Calculated properties

Q: What does MACE-MPA-0 (machine-learned potential) give for LiGdOS in P4/nmm, tetragonal (remark: without LO-TO splitting)?
A: The highest phonon wavenumber at q = 0 (without LO–TO splitting) is 545 cm-1.

Task: estimate the MACE-MPA-0 (machine-learned potential) result for strontium niobium lead oxide (Sr2NbPbO6) in P4/mmm, tetragonal (remark: without LO-TO splitting).
Answer: highest phonon wavenumber at q = 0 (without LO–TO splitting) 620 cm-1

Q: What does PET-OMat-S (machine-learned potential) give for ZrSiC2 in P6_3mc, hexagonal (remark: without LO-TO splitting)?
A: The highest phonon wavenumber at q = 0 (without LO–TO splitting) is 775 cm-1.

Q: What does PBE give for SnCdSSe in Pmm2, orthorhombic (remark: without LO-TO splitting)?
A: The highest phonon wavenumber at q = 0 (without LO–TO splitting) is 211 cm-1.

Q: What does LDA give for BaAl4 in I4/mmm (+4.5% biaxial strain in the (001) plane, other dimensions held) (remark: without LO-TO splitting)?
A: The highest phonon wavenumber at q = 0 (without LO–TO splitting) is 290 cm-1.

Task: estimate the GFN1-xTB (tight binding) result for In5PAs4 in Cm, monoclinic (remark: without LO-TO splitting).
Answer: highest phonon wavenumber at q = 0 (without LO–TO splitting) 330 cm-1

Task: estimate the PBEsol result for CdZnTe2 in P-4m2 (-1.5% uniaxial strain along [100], other dimensions held) (remark: without LO-TO splitting).
Answer: highest phonon wavenumber at q = 0 (without LO–TO splitting) 179 cm-1

Task: estimate the PET-OMAD-S (machine-learned potential) result for Ca5Bi3 intermetallic in P6_3/mcm, hexagonal (remark: without LO-TO splitting).
Answer: highest phonon wavenumber at q = 0 (without LO–TO splitting) 230 cm-1

Q: What does PET-OMat-S (machine-learned potential) give for Os4GeSi3 in R3, rhombohedral (remark: without LO-TO splitting)?
A: The highest phonon wavenumber at q = 0 (without LO–TO splitting) is 460 cm-1.

Q: What does PET-OMAD-S (machine-learned potential) give for HfTiO4 in I-4m2 (+2% uniaxial strain along [001]) (remark: without LO-TO splitting)?
A: The highest phonon wavenumber at q = 0 (without LO–TO splitting) is 680 cm-1.

Task: estimate the PBEsol result for nickel antimonide (NiSb2) in Pnnm, orthorhombic (-1.6% biaxial strain in the (010) plane) (remark: without LO-TO splitting).
Answer: highest phonon wavenumber at q = 0 (without LO–TO splitting) 251 cm-1

Q: What does SevenNet-l3i5 (machine-learned potential) give for Ca4ZnO5 in R-3m (remark: without LO-TO splitting)?
A: The highest phonon wavenumber at q = 0 (without LO–TO splitting) is 537 cm-1.

Task: estimate the rigid-ion Morse (force field) result for magnesium zinc oxide (MgZnO2) in R-3m, rhombohedral (remark: without LO-TO splitting).
Answer: highest phonon wavenumber at q = 0 (without LO–TO splitting) 706 cm-1

Q: What does AM05 give for strontium magnesium oxide (SrMgO2) in P4/mmm, tetragonal (remark: without LO-TO splitting)?
A: The highest phonon wavenumber at q = 0 (without LO–TO splitting) is 476 cm-1.

Q: What does PET-OMat-S (machine-learned potential) give for PbGeSTe in R3m, rhombohedral (remark: without LO-TO splitting)?
A: The highest phonon wavenumber at q = 0 (without LO–TO splitting) is 191 cm-1.

Q: What does PBEsol give for fluorite CeO2 (+1% biaxial strain in the (001) plane, other dimensions held) (remark: without LO-TO splitting)?
A: The highest phonon wavenumber at q = 0 (without LO–TO splitting) is 431 cm-1.
In the lab, unstrained CeO2 (fluorite, Fm-3m) shows a highest zone-centre phonon of 465 cm⁻¹.